## Sr₂CdAsSb (Cmc2₁, orthorhombic)
DFT-r2SCAN results
electron effective mass m*: 0.14 m₀

## Mo₂Ni (I4/mcm, tetragonal), (001)-plane biaxial strain: -1.6%
DFT-PBEsol results
density of states within about 0.2 eV of the Fermi energy: 1.047 states/eV per atom
energy difference ΔE with respect to the unstrained lattice: 9.812 meV per atom
⟨σ∥⟩ (tension positive): -7.125 GPa

## C₂₂H₁₂N₂O₂S (P1̄, triclinic), under 3 GPa
PET-OMat-S+D3(BJ) (machine-learned potential) results
wavenumber of the lowest-lying optical phonon at the Brillouin zone centre (negative if imaginary): 48.79 1/cm

## In₈O₈Te₃S (P4/mmm, tetragonal), lattice fixed to that of Bi₈O₈Te₃S
SG4 results
density of states within about 0.4 eV of the Fermi energy: 0.262 states/eV per atom

## VRuFe₂ (P4/mmm, tetragonal)
MS1 results
remark: doubtful
net spin moment: 0.66 μB per atom

## SrCoAlO6 (P-31c)
DFT-r2SCAN results
remark: doubtful: two programs disagree under PBEsol
net spin moment: 0.44 μB per atom

## Na₂LiNiH₆ (Fm3̄m, cubic), under 6 GPa
r2SCAN+rVV10 results
density of states within about 0.2 eV of the Fermi energy: 0.248 states/eV per atom

## Ga₆O (R3̄m, rhombohedral)
DFT-r2SCAN results
remark: without LO-TO splitting
highest optical phonon frequency at Γ: 589 1/cm

## calcium nickel nitride (P4/mmm, tetragonal)
DFT-PBEsol results
average volume per atom: 14.5 Å³/atom
experimental value: CaNiN (P42/mmc): volume 14.98 Å³/atom (diffraction)

## TaVIr₂ (I4/mmm, tetragonal)
DFT-r2SCAN results
density of states within about 0.4 eV of the Fermi energy: 0.925 states/eV per atom

## UAu₂ (Cmmm, orthorhombic)
AM05+SOC results
density of states within about 0.4 eV of the Fermi energy: 1.588 states/eV per atom
maximum site-projected spin moment: 2.186 Bohr magnetons
largest orbital moment magnitude on any atom: 1.462 Bohr magnetons
experimental value: UAu2 (P6/mmm): ordered moment 1 μB (for U, 2 K, magnetometry and neutron diffraction)

## MoPd3Si2 (P4/mmm)
PBEsol+SOC results
density of states within about 0.2 eV of the Fermi energy: 0.628 states/eV per atom

## Sn₃Br₂I₄ (P3̄m1, trigonal)
GLLB-SC results
hole effective mass (harmonic mean over directions): 3.216 m₀

## Y₃Fe₂Au (P4/mmm, tetragonal)
PBEsol+SOC results
remark: doubtful: the cell's symmetry or starting geometry may have kept it from a lower structure
density of states within about 0.2 eV of the Fermi energy: 0.942 states/eV per atom
maximum site-projected spin moment: 2.133 Bohr magnetons

## AgAlSiSe₄ (I4̄, tetragonal)
DFT-PBEsol results
average volume per atom: 23.7 Å³/atom

## Fe₂CoPt₃ (P2/m, monoclinic)
PET-OMat-S (machine-learned potential) results
isotropic shear modulus μ (Hill approximation): 87.03 GPa
Young's modulus E in the Hill approximation: 225.9 GPa
polycrystalline Poisson's ratio ν (Hill average): 0.298
speed of sound (longitudinal, polycrystalline): 4.473 km/s
aggregate shear-wave velocity VS: 2.400 km/s
elastic Debye temperature θD: 332.3 K